| Compound | Space group | Case | Functional | Volume [Å³/atom] | expt. |
|---|---|---|---|---|---|
| trigonal Al₂IrPt | P3̄m1 | 3/3 superlattice | r2SCAN | 13.9 | - |
| IrRuO4 | P21 | 2 + 2 superlattice | PBEsol | 9.5 | - |
| orthorhombic ordered Co₂Zr₀.₅Ti₀.₅Si₂ | Pmmn | 2/2 superlattice | BEEF-vdW | 13.2 | - |
| monoclinic CaCu₄O₆Pb | P2₁/m | 2/2 superlattice | SevenNet-l3i5 (machine-learned potential) | 13.5 | - |
| tetragonal ZrO₂ (zirconium(IV) oxide) | P4₂/nmc | - | r2SCAN | 11.3 | volume 11.13 Å³/atom (diffraction) |
| 2H-tantalum disulphide | P6₃/mmc | - | rVV10 | 19.8 | volume 19.18 Å³/atom (diffraction) |
| delta-hafnium(III) nitride | - | - | SCAN | 11.4 | volume 11.53 Å³/atom (diffraction) |
| tetragonal NiPdSc₂ | P4/mmm | 4/4 superlattice | SevenNet-l3i5 (machine-learned potential) | 17.1 | - |
| orthorhombic AgAuCa₄N₂ | Amm2 | 1/1 superlattice | SG4 | 19.5 | - |
| orthorhombic FeN₂ (iron pernitride) | Pnnm | - | mBEEF | 7.6 | - |
| TaNbWAl | P4/mmm | 4 + 4 superlattice | PET-MAD-S 1.6 (machine-learned potential) | 16.8 | - |
| fluorite-type platinum dialuminide | - | - | MACE-MPA-0 (machine-learned potential) | 17.4 | volume 17.20 Å³/atom (diffraction) |